Calculated properties

crystal; space group; case; theory; result; experimental value
cobalt trifluoride; #167; -; PBEsol; "DOS within ~0.2 eV of E_F 0.919 states/eV per atom; spin polarization near the Fermi level -63.81 %; largest local magnetic moment (spin contribution) 1.729 μ_B"; ordered moment = 4.4 μB (rhombohedral VF3 type, for Co, neutron diffraction)
Ba2FeWO6; #225; -; r²SCAN+rVV10; "DOS within ~0.2 eV of E_F 0.208 states/eV per atom; spin polarization near the Fermi level -100 %; largest local magnetic moment (spin contribution) 3.816 μ_B"; Ba2FeWO6 (I4/m): ordered moment = 3.49 μB (for Fe, 10 K, neutron powder diffraction)
Nb2VN3; Immm; at 3 GPa; r2SCAN; "DOS within ~0.2 eV of E_F 0.388 states/eV per atom; spin polarization near the Fermi level 22.04 %; largest local magnetic moment (spin contribution) 1.854 μ_B"; -
ordered Sn0.125Ge0.25Si0.625; #156; -; SCAN; DOS within ~0.2 eV of E_F 0.100 states/eV per atom; -
tantalum; #229; -; PBE; "DOS within ~0.2 eV of E_F 1.341 states/eV per atom; Fermi velocity averaged over the Fermi surface 5.909 10⁵ m/s"; -
NbWAl6; P4/mmm; at 12 GPa; r2SCAN; DOS within ~0.2 eV of E_F 0.359 states/eV per atom; -
Ge; Ia-3; +3% biaxial strain in the (110) plane; r2SCAN; "DOS within ~0.2 eV of E_F 0.137 states/eV per atom; strain energy 15.83 meV/atom; mean biaxial stress (tension positive) 4.089 GPa"; -
LaPd2; #191; -1% biaxial strain in the (0001) plane; r2SCAN; "DOS within ~0.2 eV of E_F 0.563 states/eV per atom; Fermi velocity averaged over the Fermi surface 4.542 10⁵ m/s"; -